Simulation summary

Q: What does r2SCAN give for ScTiNi4Al2 in P-6m2?
A: The mean atomic volume is 13.7 Å³/atom.

Task: estimate the r2SCAN result for ZnSiO3 in Ibam (+2% uniaxial strain along [001], other dimensions held).
Answer: strain-induced change in total energy 5.483 meV/atom and σ (uniaxial, tension positive) 6.261 GPa

Q: What does PBEsol give for tetragonal AgBa$_{2}$Hg$_{4}$Sb$_{3}$ in P$\bar{4}$m2?
A: The calculated electronic band gap is 0.00 eV.

Task: estimate the r2SCAN+rVV10 result for monoclinic Nb$_{2}$S$_{2}$SeTe in Pm (lattice fixed to that of Ti$_{2}$S$_{2}$SeTe).
Answer: mean nearest-neighbour distance 2.538 angstrom and mean radius of the first coordination shell around the niobium site 2.546 angstrom

Task: estimate the optB88-vdW result for CrCo5 in Cmmm (remark: doubtful).
Answer: magnetization M 0.53 μB/atom

Task: estimate the PBEsol result for orthorhombic Be$_{3}$HgS$_{3}$Se in Pmm2.
Answer: min. optical phonon freq. at Γ (imag. as negative) 38.62 1/cm

Q: What does r2SCAN give for orthorhombic GePtSiTi in Pmn2$_{1}$?
A: The calculated electronic band gap is 0.00 eV.

Task: estimate the HSE06 result for orthorhombic AlInN$_{4}$Y$_{2}$ in Cmmm.
Answer: density 6.072 g cm⁻³, mean nearest-neighbour distance 2.184 angstrom, unit-cell edge length a 6.648 angstrom, unit cell dimension b 9.261 angstrom, cell length c 3.337 angstrom and average distance from the Al site to its 6 nearest neighbors 2.265 angstrom

When C5H4N2O3S2 (P-1) at ambient pressure is measured, the volume is 11.38 Å³/atom (293 K, diffraction).
Q: What does rVV10 give for triclinic C$_{5}$H$_{4}$N$_{2}$O$_{3}$S$_{2}$ in P$\bar{1}$ (pressurized to 1 GPa)?
A: The mean atomic volume is 10.4 Å³/atom.

Task: estimate the PET-MAD-S 1.6 (machine-learned potential) result for tetragonal As$_{2}$BiK$_{4}$SbSn$_{4}$ in I4mm (remark: without LO-TO splitting).
Answer: top zone-centre optical mode 152 1/cm

Task: estimate the PBEsol result for orthorhombic CoGeHf in Pnma.
Answer: enthalpy of formation -0.75 eV per atom

Task: estimate the HSE06 result for Ba2HfOS3 in Immm (+1% biaxial strain in the (001) plane).
Answer: calculated E$_{g}$^dir 2.663 eV, strain-induced change in total energy 2.712 meV/atom and average in-plane stress (σ$_{xx}$ + σ$_{yy}$)/2 (tensile > 0) 1.913 GPa

Q: What does rSCAN give for tetragonal CoMn in P4/mmm (remark: not the ground state; doubtful: it includes the strain energy of another functional's geometry)?
A: The relative energy E$_{rel}$ vs. the CsCl-type polymorph is 467.3 meV/atom.

Q: What does HSE06 give for trigonal Se$_{2}$SnTe$_{4}$Zn$_{5}$ in P3m1?
A: The calculated electronic band gap is 0.54 eV.

Task: estimate the r2SCAN result for tetragonal Rh$_{4}$Y$_{3}$Zr in P4/mmm (ε$_{biax}$ = +2% in the (001) plane).
Answer: unit-cell edge length a 3.417 angstrom, cell length c 13.55 angstrom, density 8.079 g cm⁻³, mean nearest-neighbour distance 2.911 angstrom, min. Y–1NN distance 2.947 angstrom and longest Y–X distance (X = first-shell neighbor) 3.424 angstrom

Task: estimate the HSE12 result for a sheet of Sn2SeTe (-2.4% biaxial strain in its plane).
Answer: calculated E$_{g}$^dir 0.686 eV

Task: estimate the PBEsol result for Zr2MnSi2 in C2/m.
Answer: N(E) within ~0.2 eV of E$_{F}$ 0.788 states/eV per atom, shear modulus (VRH average) 92.51 GPa, VRH-averaged elastic modulus E 234.2 GPa, isotropic Poisson ratio (VRH) 0.266, polycrystalline longitudinal elastic wave velocity v$_{l}$ 6.879 km/s and polycrystalline transverse sound velocity 3.886 km/s

Task: estimate the HSE06+D3(BJ) result for trigonal Nb$_{2}$Re$_{2}$S$_{5}$Te$_{3}$ in P3m1 (ε$_{biax}$ = -2% in the (0001) plane).
Answer: N(E) within ~0.4 eV of E$_{F}$ 0.518 states/eV per atom

Q: What does PBEsol give for IrCo5Ag2 in Amm2?
A: The enthalpy of formation is 0.35 eV per atom.

Q: What does v2-sregTM give for hexagonal C$_{2}$InMgTa$_{4}$ in P$\bar{6}$m2 (lattice fixed to that of MgZr$_{4}$InC$_{2}$)?
A: The N(E) within ~0.2 eV of E$_{F}$ is 0.464 states/eV per atom.

Q: What does r2SCAN+D3(BJ) give for rhombohedral CH$_{6}$BF$_{4}$N$_{3}$ in R3m (pressurized to 2 GPa)?
A: The hole conductivity effective mass (directional harmonic mean) is 3.092 m_0.

Task: estimate the HISS+SOC result for LaPdSi2 in Cmcm (+2.25% biaxial strain in the (001) plane) (remark: doubtful: the k-mesh, or the interpolation on it, may be too coarse).
Answer: N(E) within ~0.2 eV of E$_{F}$ 0.320 states/eV per atom

Task: estimate the MACE-MPA-0+D3(BJ) (machine-learned potential) result for trigonal Li$_{2}$Se$_{2}$Sr in P$\bar{3}$m1.
Answer: elastic stiffness c44 28.51 GPa, isotropic Poisson ratio (VRH) 0.234, polycrystalline longitudinal elastic wave velocity v$_{l}$ 4.511 km/s, polycrystalline transverse sound velocity 2.658 km/s and Debye temperature from elastic wave velocities 310.5 K

Task: estimate the LDA result for YHfCoGe2 in I-4m2.
Answer: magnetization M 0.00 μB/atom

Q: What does r2SCAN give for triclinic MnNaO$_{5}$P in P$\bar{1}$ (+4.5% [001]/[010] shear strain) (remark: doubtful)?
A: The average electron effective mass is 2.13 m_0.

Q: What does vdW-DF-C09 give for monoclinic BaLaO$_{6}$SrTa in Cm (remark: doubtful: it includes the strain energy of another functional's geometry)?
A: The enthalpy of formation is -3.43 eV per atom.

Q: What does HSE06 give for monoclinic C$_{2}$IKN$_{2}$ in C2/m (-1% [010] uniaxial strain)?
A: The calculated E$_{g}$^dir is 6.023 eV.

Task: estimate the PBEsol result for tetragonal AsCuEu in I4$_{1}$md.
Answer: unit-cell edge length a 4.106 angstrom, cell length c 14.29 angstrom, density 8.008 g cm⁻³, mean nearest-neighbour distance 2.627 angstrom and closest interatomic contact involving copper 2.373 angstrom

Task: estimate the PBEsol+DMFT result for tetragonal Cr$_{5}$Se$_{4}$ in I4/m.
Answer: highest long-lived on-site d-electron moment in the paramagnetic (PM) phase 0.473 μ_B and max. instantaneous d moment 1.951 μ_B

Task: estimate the MACE-MPA-0 (machine-learned potential) result for monoclinic Al$_{4}$AsPSb$_{2}$ in Cm (-1.5% [001] uniaxial strain).
Answer: mean atomic volume 25.3 Å³/atom

Q: What does LDA give for tetragonal Ba$_{4}$O$_{5}$Zn in I4 (remark: doubtful: it includes the strain energy of another functional's geometry)?
A: The enthalpy of formation is -2.52 eV per atom.

Task: estimate the HSE06 result for K2ReF6 in P-3m1.
Answer: largest single-site spin moment (m$_{max}$) 1.520 μ_B